1. Au4AgPdSn2 (R3m), on the lattice of Ni4AgPdSn2: DFT (PBEsol) average nearest-neighbour interatomic distance 2.615 Å, Au-site bond distance averaged over the first neighbor shell 2.738 Å
2. Si (C2/m), +1.2% uniaxial strain along [100]: DFT (PBEsol) atomic volume 21.0 A^3/atom; vs measured: unstrained Si (Fd-3m): volume 20.02 Å³/atom (diffraction)
3. Sn$_{2}$CO$_{6}$ (C222, no. 21): DFT (PBE) crystal density 3.808 g/cm3, average nearest-neighbour interatomic distance 1.640 Å, lattice parameter a 5.438 Å, b 9.138 Å, unit-cell parameter c 6.063 Å, mean distance between the tin site and the 4 closest atoms 1.948 Å
4. ordered Sn$_{0.5}$Si$_{0.125}$Ge$_{0.375}$ (P3m1, no. 156), (0001) plane strained biaxially by +3%, remaining dimensions unchanged: DFT (r2SCAN) ΔE vs. the undeformed cell 21.04 meV atom⁻¹, half-trace of the in-plane stress tensor (compression negative) 3.629 GPa
5. NiCu intermetallic (P-6m2, no. 187): MACE-MPA-0 (machine-learned potential) atomic volume 11.4 A^3/atom
6. ruthenium cobalt platinum silicide (Ru$_{2}$Co$_{2}$PtSi$_{10}$) (R3m, no. 160): SCAN electronic density of states near the Fermi level (within about 0.4 eV) 0.333 states/eV per atom
7. ordered MgS$_{0.25}$Se$_{0.25}$Te$_{0.5}$ (P1, no. 1): r²SCAN+D4 average electron effective mass 0.27 m0
8. ordered Cd$_{0.5}$Zn$_{0.5}$S (P-6m2, no. 187): DFT (r2SCAN) (remark: doubtful: it includes the strain energy of another functional's geometry) formation enthalpy -0.54 eV per atom
9. ZrSi (Cmcm): DFT (PBE) crystal density 4.790 g/cm3, average nearest-neighbour interatomic distance 2.753 Å, lattice parameter a 3.740 Å, b 6.471 Å, unit-cell parameter c 6.836 Å, mean distance between the zirconium site and the 10 closest atoms 3.083 Å; vs measured: a = 3.752, b = 9.9, c = 3.749 Å (powder, Debye-Scherrer X-ray diffraction, on the paper's own axes); ZrSi (phase not stated): density 5.56 g/cm³ (X-ray)
10. B$_{2}$NP (P3m1, no. 156): MACE-MPA-0 (machine-learned potential) G$_{Hill}$ 91.64 GPa, VRH Young's modulus 236.4 GPa, elastic stiffness coefficient c$_{11}$ 278.7 GPa, elastic stiffness coefficient c$_{12}$ 108.8 GPa, elastic stiffness coefficient c$_{13}$ 120.5 GPa, elastic stiffness coefficient c$_{33}$ 484.3 GPa
11. strontium aluminum silicide (SrAl$_{2}$Si$_{2}$) (P-3m1, no. 164): DFT (PBE) electronic density of states near the Fermi level (within about 0.2 eV) 0.130 states/eV per atom
12. Si$_{2}$CGe (P3m1, no. 156), -0.5% equibiaxial strain in (0001): DFT (PBE) electronic density of states near the Fermi level (within about 0.4 eV) 0.230 states/eV per atom
13. W3S4Se2, sheet, -1.2% biaxial strain in its plane: GLLB-SC orientationally averaged effective hole mass (harmonic average) 0.436 m0
14. TiTa2NbC4 (Cm), -3% biaxial strain in the (010) plane: DFT (PBEsol) electronic density of states near the Fermi level (within about 0.2 eV) 0.307 states/eV per atom, ΔE vs. the undeformed cell 44.21 meV atom⁻¹, half-trace of the in-plane stress tensor (compression negative) -22.60 GPa
15. barium zinc fluoride (BaZnF$_{4}$) (Cmc2$_{1}$, no. 36), +0.5% strain applied along the [100] axis: CHGNet 0.3.0 (machine-learned potential) atomic volume 15.8 A^3/atom; vs measured: unstrained BaZnF4 (Cmc21): volume 14.81 Å³/atom (100 K, diffraction)
16. Ba2MnNiO6 (P4/mmm), +0.5% uniaxial strain along [110]: DFT (PBE) electronic density of states near the Fermi level (within about 0.2 eV) 0.949 states/eV per atom, spin polarization near E$_{F}$ 1.60 %, largest local spin magnetic moment μ$_{spin}$ 2.392 μ_B, ΔE vs. the undeformed cell 0.187 meV atom⁻¹, σ$_{uniaxial}$ (tensile > 0) 0.933 GPa
17. CrHf$_{3}$C$_{2}$N$_{2}$ (P4mm, no. 99), -0.5% equibiaxial strain in (001): DFT (PBE) atomic volume 11.5 A^3/atom
18. rhombohedral GeSe, (0001) plane strained biaxially by +2%, remaining dimensions unchanged: PW91 computed lowest direct bandgap 0.388 eV; vs measured: unstrained GeSe (Pnma): smallest direct gap 1.15 eV (single crystal, room-temperature absorption)
19. Ru$_{3}$Pt intermetallic (Imm2, no. 44), +0.75% equibiaxial strain in (001): DFT (r2SCAN) longest Ru bond length in the first coordination shell 2.749 Å, perpendicular strain ε$_{⊥}$ along the (001) normal -0.536 %
20. WMn intermetallic (Pm-3m, no. 221): MACE-MPA-0 (machine-learned potential) (remark: without LO-TO splitting) highest Γ-point phonon frequency 134 1/cm
21. Pb2SnO4 (P42/mbc), -1.2% biaxial strain in the (100) plane: DFT (PBE) ΔE vs. the undeformed cell 1.200 meV atom⁻¹, half-trace of the in-plane stress tensor (compression negative) -0.766 GPa
22. Na$_{2}$H$_{2}$SbI (Pm, no. 6): PW91 (remark: doubtful: it includes the strain energy of another functional's geometry) formation enthalpy -0.42 eV per atom
23. SiO$_{2}$ (C222$_{1}$, no. 20), (001) plane strained biaxially by +2%, remaining dimensions unchanged: DFT (r2SCAN) ΔE vs. the undeformed cell 1.673 meV atom⁻¹, half-trace of the in-plane stress tensor (compression negative) 1.301 GPa
24. BiInSe3, sheet, +0.75% biaxial strain in its plane: TPSS (remark: doubtful) ionization potential 5.82 eV
25. NbMo2CN2 (P-6m2): PET-OMAD-S (machine-learned potential) formation enthalpy -0.74 eV per atom
26. InB$_{4}$N$_{5}$ (R3m, no. 160): DFT (PBE) electronic density of states near the Fermi level (within about 0.2 eV) 0.201 states/eV per atom
27. Ti7NiSi8 (Pm), -1.5% biaxial strain in the (001) plane: PET-OMat-S (machine-learned potential) ΔE vs. the undeformed cell 5.859 meV atom⁻¹, half-trace of the in-plane stress tensor (compression negative) -4.341 GPa
28. titanium chromium nitride (Ti$_{3}$Cr$_{2}$N$_{5}$) (C2/m, no. 12), -0.8% equibiaxial strain in (010): DFT (PBEsol) electronic density of states near the Fermi level (within about 0.2 eV) 0.380 states/eV per atom, spin polarization near E$_{F}$ -14.30 %, largest local spin magnetic moment μ$_{spin}$ 1.768 μ_B, ΔE vs. the undeformed cell 2.523 meV atom⁻¹, half-trace of the in-plane stress tensor (compression negative) -5.625 GPa
29. chromium manganese zinc carbide (Cr$_{3}$Mn$_{3}$Zn$_{2}$C$_{2}$) (P-4m2, no. 115): DFT (PBE) atomic volume 11.6 A^3/atom
30. HfZrO4 (I41/a): PW91 (remark: doubtful: it includes the strain energy of another functional's geometry) relative energy E$_{rel}$ (reference: R-3m structure) -31.76 meV atom⁻¹
31. FePtPd2Ni4 (P4mm): EAM (force field) softest optical mode frequency at q = 0 (negative if unstable) 105.9 1/cm
32. VCrSe2 (C2/m), +2% biaxial strain in the (001) plane: DFT (PBE) computed band gap 0.00 eV